Q: What does PBEsol give for tetragonal Ag1 O1 Rb1 in I4/mmm, tetragonal (initial space group I-4)?
A: The mean atomic volume is 24 A^3/atom.
Measurements on it find a volume of 23.74 Å³/atom (diffraction).

Task: estimate the PBE result for a nanosheet of S5 Se1 Ta1 W2.
Answer: average nearest-neighbor distance 2.441 Å, thickness d from the bottommost to the topmost atom 3.309 Å, a-axis lattice constant 3.273 Å, b lattice parameter 17.01 Å and mean W-site bond distance (CN = 6) 2.457 Å

Task: estimate the SevenNet-l3i5 (machine-learned potential) result for orthorhombic Ni1 Si4 Ti1 in F222, orthorhombic (remark: doubtful: it relaxed to a cell whose proportions differ from the given one's by over 8%).
Answer: lowest zone-center optical phonon frequency (negative if imaginary) 69.26 cm^-1

Q: What does rSCAN give for orthorhombic Mo2 Ta2 W1 in Fmmm, orthorhombic (biaxial ε∥ = +1.5%, (001) plane)?
A: The mean atomic volume is 17 A^3/atom.

Task: estimate the PBEsol result for hexagonal As3 Ca5 H1 in P6_3/mcm, hexagonal (biaxial ε∥ = +1%, (0001) plane).
Answer: calculated energy gap 0.3 eV

Q: What does LDA give for monoclinic Co1 Ge2 Ni2 Pd1 Si2 in Pm, monoclinic (at the lattice parameters of PtPdNi2Si2Ge2)?
A: The DOS near EF (about ±0.2 eV) is 0.333 states/eV per atom.

Task: estimate the PET-OMAD-S (machine-learned potential) result for In5P2AsBi2 in Cm.
Answer: lowest zone-center optical phonon frequency (negative if imaginary) 28.06 cm^-1

Task: estimate the PET-OMAD-S (machine-learned potential) result for tetragonal CuO (cupric oxide) in P4_2/mmc, tetragonal.
Answer: mean atomic volume 11 A^3/atom
As measured, CuO (C2/c) has a volume of 10.11 Å³/atom (diffraction).

Task: estimate the PBEsol result for antiperovskite Sc3BIn.
Answer: DOS near EF (about ±0.2 eV) 0.939 states/eV per atom

Q: What does MACE-MPA-0 (machine-learned potential) give for tetragonal Fe1 Mn1 Ni1 Pt1 in P4mm, tetragonal (remark: not the ground state)?
A: The mean atomic volume is 13 A^3/atom.

Task: estimate the SevenNet-0 (machine-learned potential) result for TaNbC2 in P4/mmm.
Answer: mean atomic volume 11 A^3/atom

Task: estimate the HSE06@PBE result for Ru2GeSi in P21 (+0.5% biaxial strain in the (001) plane) (remark: doubtful: the step to a band edge, which was taken from another method's bands, may not hold here).
Answer: calculated energy gap 0.2 eV
Measurements on unstrained RuSi0.5Ge0.5 (alloy, P213) find a band gap of 0.2 eV (electrical transport).

Q: What does r2SCAN give for orthorhombic Al1 In1 Sb2 in Amm2, orthorhombic (shear strain of +1.5% between the [100] and [010] directions) (remark: doubtful)?
A: The E(ε) − E(0) is 0.648 meV atom⁻¹.

Task: estimate the PBE result for HfN in F-43m (remark: doubtful: it includes the strain energy of another functional's geometry).
Answer: relative total energy (P63/mmc phase taken as zero) 231.6 meV atom⁻¹

Task: estimate the PBE result for Er2CoNi6As4 in Pmn21.
Answer: a-axis lattice constant 3.803 Å, b lattice parameter 9.331 Å and cell parameter along the c axis 10.59 Å

Q: What does revPBE give for tetragonal Hf2N (dihafnium nitride) in P4_2/mnm, tetragonal?
A: The mean atomic volume is 16 A^3/atom.

Task: estimate the PBEsol result for westerveldite (iron arsenide) (biaxial ε∥ = -0.75%, (100) plane).
Answer: magnetic moment per atom 0.0 Bohr magnetons per atom

Task: estimate the PBEsol result for cubic Ga1 O2 Rb1 in Fd-3m, cubic (biaxial ε∥ = +1%, (001) plane) (remark: doubtful).
Answer: orientationally averaged effective hole mass (harmonic average) 2.008 mₑ and average of the two in-plane principal stresses (tension taken as positive) 0.564 GPa

Task: estimate the LDA result for CdCuV2O7 in C2.
Answer: maximum local spin moment 0.569 μ_B

Q: What does HSE06@PBE give for gamma-InSe in R3m?
A: The calculated energy gap is 0.8 eV.
As measured, it has a band gap of 1.32 eV (rhombohedral, indirect).

Task: estimate the PBEsol result for rock-salt zirconium carbide.
Answer: compression modulus 239 GPa
Experimentally, it has a bulk modulus of 223.1 GPa (rock salt, single crystal, from stiffness constants).

Task: estimate the r2SCAN result for rhombohedral Al5 V1 in R-3c, rhombohedral (remark: doubtful: it includes the strain energy of another functional's geometry).
Answer: formation energy from the elements -0.2 eV atom⁻¹

Task: estimate the PBE result for orthorhombic Br2 Ca1 I1 K1 in Pmma, orthorhombic.
Answer: lowest zone-center optical phonon frequency (negative if imaginary) -43.27 cm^-1

Task: estimate the LDA result for rock-salt InSb in Fm-3m.
Answer: mean atomic volume 27 A^3/atom
Measurements on InSb (F-43m) find a volume of 33.85 Å³/atom (diffraction).

Task: estimate the PBE result for trigonal Ba2 Fe3 La1 O9 in P-3m1, trigonal (+2% axial strain in the [11-20] direction).
Answer: DOS near EF (about ±0.4 eV) 0.293 states/eV per atom, spin polarisation in the vicinity of the Fermi level -38.54 % and maximum local spin moment 2.847 μ_B

Q: What does PBEsol give for tetragonal Fe3 Ni2 in P4/mmm, tetragonal (biaxial ε∥ = +2%, (001) plane)?
A: The DOS near EF (about ±0.2 eV) is 0.702 states/eV per atom, the spin polarisation in the vicinity of the Fermi level is -31.70 %, the maximum local spin moment is 2.577 μ_B and the average of the two in-plane principal stresses (tension taken as positive) is 4.178 GPa.
In the lab, unstrained Fe0.6Ni0.4 (alloy, Fm-3m) shows an ordered moment of 2.44 μB (polycrystal, for Fe, 298 K, disordered, neutron scattering).

Q: What does PBEsol give for trigonal Cr1 N3 Nb1 Ti1 in P3m1, trigonal (biaxial ε∥ = -3%, (0001) plane)?
A: The strain perpendicular to the (0001) plane is 3.079 %.

Q: What does r2SCAN give for cubic Ti1 V2 in Fd-3m, cubic (+0.75% axial strain in the [111] direction)?
A: The mean atomic volume is 15 A^3/atom.

Task: estimate the PBE result for tetragonal Ba2 Ca1 O9 Ti3 in P4/mmm, tetragonal.
Answer: a-axis lattice constant 3.986 Å, cell parameter along the c axis 11.95 Å, crystal density 5.269 g/cc and average nearest-neighbor distance 2.139 Å

Task: estimate the LDA result for rhombohedral Al1 As1 Ga4 P4 in R3m, rhombohedral.
Answer: formation energy from the elements -0.4 eV atom⁻¹

Q: What does PBE give for rhombohedral Fe4 Ge1 Si3 in R3, rhombohedral?
A: The mean atomic volume is 11 A^3/atom.

Task: estimate the rev-vdW-DF2 result for trigonal C2 Si2 Sn1 Zr1 in P3m1, trigonal (remark: doubtful: it includes the strain energy of another functional's geometry).
Answer: formation energy from the elements 0.3 eV atom⁻¹